DFT results

Within PBEsol, MgMnCu2N (space group No. 123) is found to have a power reflection coefficient at 589 nm of 49.35 %, an index of refraction n for 589 nm light of 2.461, an extinction coefficient at 589 nm of 2.731, an index of refraction n for 193 nm light of 1.382 and an extinction coefficient at 193 nm of 1.771.

W5Mn (space group No. 65) was studied in PBEsol, where its longitudinal acoustic velocity (polycrystalline average) equals 5.075 km s⁻¹, its shear sound speed (polycrystalline) equals 2.700 km s⁻¹ and its elastic Debye temperature θD equals 364.4 K.

Tl2PbBr4 (space group C2/m) (-3.6% uniaxial strain along [100], other dimensions held) was studied in HSE06, where its calculated minimum direct band gap equals 2.829 eV, its E(ε) − E(0) equals 1.408 meV per atom and its axial stress under uniaxial loading (tensile positive) equals -0.387 GPa.

Within r2SCAN, BeZn3TeS3 (space group No. 160) is found to have an atomic volume of 20 Å^3/atom.

PtCo3Ni (space group No. 160) (-0.75% uniaxial deformation along [010]) was studied in HSE06, where its calculated electronic band gap equals 0.0 eV.

ordered PtIn0.75Ga0.25 (space group No. 139) was studied in PBEsol, where its lowest zone-centre optic mode frequency (negative when imaginary) equals 28.21 cm⁻¹.

Within HSE06, Mg7In (space group No. 187) (remark: doubtful: the k-mesh, or the interpolation on it, may be too coarse) is found to have a DOS within ~0.2 eV of EF of 0.307 states/eV per atom.

Within optB88-vdW, MnCo (space group No. 62) is found to have a DOS within ~0.2 eV of EF of 1.121 states/eV per atom.

Within r2SCAN, antifluorite magnesium germanide is found to have a B0 of 57 GPa. When it is measured, the bulk modulus is 54.6 GPa (single crystal, from measured single-crystal elastic constants).

Within rev-vdW-DF2, Bi2S2Te (space group No. 160) is found to have a CBM effective mass of 0.23 m0.

C14H14N4S6 (space group P-1) was studied in r2SCAN+D3(BJ), where its formation energy from the elements equals 0.0 eV/atom.

Within r2SCAN, RhAgRu6 (space group No. 10) is found to have a B0 of 275 GPa.

Nb8Mo6FeNi (space group Fmmm) (at 3 GPa) was studied in r2SCAN, where its unit cell dimension a equals 6.390 angstrom, its length of lattice vector b equals 8.944 angstrom, its cell length c equals 17.82 angstrom, its density equals 9.350 g/cm^3, its mean nearest-neighbour distance equals 2.701 angstrom and its shortest bond length from Ni to its first coordination sphere equals 2.708 angstrom.

Within MACE-MPA-0 (machine-learned potential), GePtO4 (space group No. 109) (remark: without LO-TO splitting) is found to have a highest-frequency Γ mode without LO–TO splitting of 671 cm⁻¹.

Within SevenNet-0 (machine-learned potential), AsS2 (space group No. 166) (remark: doubtful: it includes the strain energy of another functional's geometry) is found to have a formation energy from the elements of 0.0 eV/atom.

C2H2BClF3N (space group No. 2) (external pressure of 1 GPa) was studied in r2SCAN+D3(BJ), where its calculated minimum direct band gap equals 5.026 eV.

Within PBEsol, Lu2VNiO6 (space group R-3) (on the lattice of La2VNiO6) (remark: doubtful) is found to have a calculated electronic band gap of 0.0 eV.

Ba2La2O5 (space group No. 14) (biaxially strained by +1.5% in the (001) plane) was studied in PBE0, where its calculated minimum direct band gap equals 6.005 eV.

Within PBEsol, TiCo3 (space group Pm-3m) (on the lattice of ZrCo3) is found to have an elastic Debye temperature θD of 430.9 K.

Within r2SCAN, Mg2Pb5S5Se2 (space group No. 8) is found to have a harmonic mean of the directional hole effective masses of 0.280 m0.

Within rev-vdW-DF2, carbon dioxide-III (external pressure of 4 GPa) is found to have an atomic volume of 11 Å^3/atom. In experiments on CO2 (Pa-3) at ambient pressure, the volume is 14.82 Å³/atom (150 K, diffraction).

Within LDA, L12 Ni3In (shear strain of +4.5% between the [001] and [110] directions) is found to have a DOS within ~0.2 eV of EF of 1.392 states/eV per atom, an average electron speed at the Fermi level of 1.976 10⁵ m/s, a largest local spin magnetic moment μ_spin of 0.000 μ_B, a spin polarisation in the vicinity of the Fermi level of -27.96 %, an E(ε) − E(0) of 8.588 meV per atom and a shearing stress (τ) of 4.976 GPa.

Within LAK, scandium tantalate (space group No. 4) is found to have an atomic volume of 11 Å^3/atom.

Within rev-vdW-DF2, osmium tetrachloride (space group No. 65) (biaxially strained by -1% in the (001) plane) is found to have an atomic volume of 23 Å^3/atom.

IrCu (space group No. 221) was studied in MS-B86bl, where its calculated electronic band gap equals 0.0 eV.

Sn2GeC5 (space group No. 44) was studied in r2SCAN, where its atomic volume equals 14 Å^3/atom.

Within HSE06, Ti2PtSiGe (space group No. 87) is found to have a calculated electronic band gap of 0.0 eV.

YRu4Pb6 (space group No. 121) (fixed YRu4Sn6 cell) was studied in r2SCAN, where its DOS within ~0.4 eV of EF equals 0.594 states/eV per atom.

Cd5SSeTe3 (space group No. 8) (biaxially strained by +1.5% in the (001) plane) was studied in HSE06, where its calculated minimum direct band gap equals 1.252 eV, its E(ε) − E(0) equals 1.814 meV per atom and its mean biaxial stress (tension positive) equals 0.702 GPa.

AgHgSI (space group No. 51) (biaxially strained by +2.4% in the (001) plane) was studied in evGW0@r2SCAN, where its calculated minimum direct band gap equals 2.670 eV.

Within Stillinger-Weber (force field), Hg3Zn3S2Se4 (space group No. 8) is found to have a B0 of 67 GPa.

InB3N2Sb2 (space group No. 25) was studied in rev-vdW-DF2, where its DOS within ~0.2 eV of EF equals 0.152 states/eV per atom.